First-principles data

With r2SCAN, we obtain for β-NaS (P63/mmc) (+1% biaxial strain in the (0001) plane) a cell volume per atom of 22 Å³/atom. In experiments on unstrained NaS (R-3m), the volume is 26.23 Å³/atom (diffraction).